Comparing methods with experiment: lattice constant a

### Sm2SbO2 (I4/mmm)
| source | value | notes |
|---|---|---|
| PBEsol | 3.874 Å | calculated |
| measured | 3.922 Å | single crystal, 293 K, single-crystal X-ray diffraction |

### NbFeSb (F-43m)
| source | value | notes |
|---|---|---|
| r2SCAN | 5.924 Å | calculated |
| PBE | 5.956 Å | calculated |
| PBE0 | 5.88 Å | calculated |
| LDA | 5.846 Å | calculated |
| PBEsol | 5.888 Å | calculated |
| measured | 5.949 Å | polycrystal, 95.1% dense, X-ray diffraction |

### antifluorite Na2S (Fm-3m)
| source | value | notes |
|---|---|---|
| LDA | 6.384 Å | calculated |
| PBE0 | 6.522 Å | calculated |
| PBE | 6.561 Å | calculated |
| r2SCAN | 6.506 Å | calculated |
| PBEsol | 6.504 Å | calculated |
| measured | 6.539 Å | antifluorite |

### Bi-2212 (Bi2Sr2CaCu2O8) (I4/mmm)
| source | value | notes |
|---|---|---|
| PBE+D3(BJ) | 3.724 Å | calculated |
| measured | 3.82 Å | tetragonal, ceramic, tetragonal subcell, X-ray powder diffraction |
| measured | 3.836 Å | - |
| measured | 3.81 Å | Bi2212, tetragonal subcell |
| measured | 3.817 Å | 2212, oxygen content 8+delta, delta unspecified; tetragonal subcell |